{"compound": "BaMg2Sb2", "space_group": "P-3m1, trigonal", "method": "LDA", "K0 [GPa]": 43}
{"compound": "AuGa2", "space_group": "Fm-3m", "method": "PBE", "K0 [GPa]": 71}
{"compound": "Mo3Ni", "space_group": "Pm-3m, cubic", "method": "PET-OMat-S (machine-learned potential)", "K0 [GPa]": 219}
{"compound": "ordered Na0.25Li0.75Br", "space_group": "Pm-3m, cubic", "method": "PBE", "K0 [GPa]": 24}
{"compound": "Ta3VC2", "space_group": "P3m1, trigonal", "method": "PBEsol", "K0 [GPa]": 259}
{"compound": "MgZnSe2", "space_group": "P3m1", "system": "-0.5% biaxial strain in the (0001) plane", "method": "PBEsol", "K0 [GPa]": 57}
{"compound": "WNb2CN2", "space_group": "P-6m2, hexagonal", "method": "r2SCAN", "K0 [GPa]": 326}
{"compound": "half-Heusler ZrCoAs", "method": "LDA", "K0 [GPa]": 178}
{"compound": "CaCN2", "space_group": "R-3m, rhombohedral", "method": "PBEsol", "K0 [GPa]": 75}
{"compound": "Cd2BeSeTe2", "space_group": "I-4m2, tetragonal", "method": "PBEsol", "K0 [GPa]": 51}
{"compound": "HfWRuC", "space_group": "P-6m2, hexagonal", "method": "PBEsol", "K0 [GPa]": 265}
{"compound": "TaWMoIr", "space_group": "F-43m", "method": "MACE-MPA-0 (machine-learned potential)", "K0 [GPa]": 277}
{"compound": "C11b TaNi2", "method": "PBEsol", "K0 [GPa]": 236}
{"compound": "ordered AgBr0.75Cl0.25", "space_group": "Pm-3m, cubic", "method": "GFN1-xTB (tight binding)", "K0 [GPa]": 55}
{"compound": "K2PtBr4", "space_group": "P4/mmm, tetragonal", "method": "PET-OMAD-S (machine-learned potential)", "K0 [GPa]": 12}
{"compound": "rock-salt ScN", "system": "at 1.5 gigapascals", "method": "PBEsol", "K0 [GPa]": 220, "experimental value": "ScN (Fm-3m): bulk modulus 221 GPa (powder, synchrotron XRD in a diamond anvil cell to 53.9 GPa)"}